First-principles data

InScMn₂O₆ in No. 164, -3.6% equibiaxial strain in (0001) / LDA / net spin moment: 0.7 μB per atom
YNbFe₄ in No. 216 / LDA / net spin moment: 0.9 μB per atom
ferrous bromide, freestanding sheet / r²SCAN / net spin moment: 1.3 μB per atom
Fe₃Co₂Ni in No. 123 / optB88-vdW / net spin moment: 2.0 μB per atom
Mn3InC in Pm-3m, on the lattice of Ti3InC / MS2 / net spin moment: 2.0 μB per atom
VPt2Se4Te2 in P-3m1, at 6 GPa / PBE+D3(BJ) / net spin moment: 0.2 μB per atom
iron(III) tantalate in No. 109 / PBE+U / net spin moment: 0.0 μB per atom
CrTi₂TaC₄ in No. 65, uniaxial [001] strain of -2% / PBE / net spin moment: 0.0 μB per atom
Pb₂CdV₂O₈ in No. 11 / PBE+U / net spin moment: 0.0 μB per atom
Ru3Co in P-6m2 / PBE / net spin moment: 0.3 μB per atom
CoFe in C2/m, +1.5% uniaxial strain along [010] / PBE / net spin moment: 2.2 μB per atom; vs measured: unstrained CoFe (Pm-3m): saturation moment per atom 2.4 μB (nearly complete atomic order)
L12 Ni₃Pt in No. 221 / rSCAN / net spin moment: 0.7 μB per atom; vs measured: saturation moment per atom 0.38 μB (Cu3Au type (L1_2), ordered, annealed, ordered; extrapolated to 0 K)
spinel ZnCr₂Se₄ / PBE / net spin moment: 0.9 μB per atom; vs measured: saturation moment per atom 0.8571 μB (spinel, 2 K, magnetisation)
Ba₂VNbO₆ in No. 123, uniaxial [001] strain of +1.5% / MS2 / net spin moment: 0.2 μB per atom
Eu₂Au₂Cd in No. 127 / PBE+U / net spin moment: 2.9 μB per atom
Nb2RuCo in P4/mmm / r²SCAN / net spin moment: 0.0 μB per atom
Co₈InO₁₃ in No. 148 / r²SCAN / net spin moment: 1.0 μB per atom
Heusler Co₂MnSi / LAK / net spin moment: 1.3 μB per atom; vs measured: saturation moment per atom 1.275 μB (L2_1 full Heusler)
goethite (HFeO₂) in No. 62, +3% equibiaxial strain in (010) / TASK / net spin moment: 0.0 μB per atom
WMnO₄ in No. 65, at the lattice parameters of CrMnO₄ / PBEsol / net spin moment: 0.4 μB per atom
MgV2O4 in I41/amd / vdW-DF-cx / net spin moment: 0.0 μB per atom
bcc iron in No. 229 / PBE / net spin moment: 2.2 μB per atom; vs measured: saturation moment per atom 2.219 μB (bcc, extrapolated to 0 K)
beta-MnAu / PBEsol / net spin moment: 0.0 μB per atom
stannite Cu2MnSnS4 in I-42m, -0.75% biaxial strain in the (100) plane / PBE / net spin moment: 0.6 μB per atom; vs measured: unstrained Cu2MnSnS4 (I-42m): saturation moment per atom 0.5875 μB (in a saturating field, 1.4 K, vibrating-sample magnetometry)
WCoNi₂ in No. 47 / r2SCAN+rVV10 (remark: not the ground state) / net spin moment: 0.0 μB per atom
BaMn₂SnO₆ in No. 123, P = 1.5 GPa / LDA / net spin moment: 0.6 μB per atom
FePO₃ in No. 160 / PBE+U / net spin moment: 0.0 μB per atom
K₂Ni₂Nb₄O₁₃ in No. 12 / r²SCAN / net spin moment: 0.2 μB per atom
CdCl2-type NiCl2 in R-3m, -2% biaxial strain in the (0001) plane / rev-vdW-DF2 / net spin moment: 0.7 μB per atom
Co₂WMoO₈ in No. 12 / r²SCAN / net spin moment: 0.5 μB per atom
Mn₂SbPb in No. 187 / MS2 / net spin moment: 1.7 μB per atom
MoReSe₄ in No. 160 / LDA (remark: doubtful: the smearing may have much effect on the result) / net spin moment: 0.0 μB per atom